Simulation summary

Q: What does HSE06 hybrid DFT give for HfSnGe2O8 in C2/m?
A: The calculated largest energy gap near the Fermi level is 3.764 eV and the calculated highest occupied to lowest unoccupied eigenvalue gap is 3.764 eV.

Task: estimate the r2SCAN meta-GGA result for Sr2GeO4 in I4/mmm.
Answer: calculated largest energy gap near the Fermi level 3.515 eV and calculated highest occupied to lowest unoccupied eigenvalue gap 3.515 eV

When Ga0.25Al0.75N (alloy, wurtzite, P63mc) is measured, the band gap is 5.25 eV (film, 300 K, deep-UV photoluminescence).
Task: estimate the HSE06 hybrid DFT result for ordered Ga0.25Al0.75N in I-42m.
Answer: calculated largest energy gap near the Fermi level 4.608 eV and calculated highest occupied to lowest unoccupied eigenvalue gap 4.608 eV

Task: estimate the HSE06 hybrid DFT result for Sb on the Te site (site 4 of 4) in MgCd2SeTe2 in P3m1 (1 out of 12) (remark: doubtful: the run may have ended in a false, metastable or unconverged electronic or spin state).
Answer: calculated largest energy gap near the Fermi level 0.967 eV, cell spin magnetic moment 0.000 μ_B and largest atomic spin magnetic moment 0.000 μ_B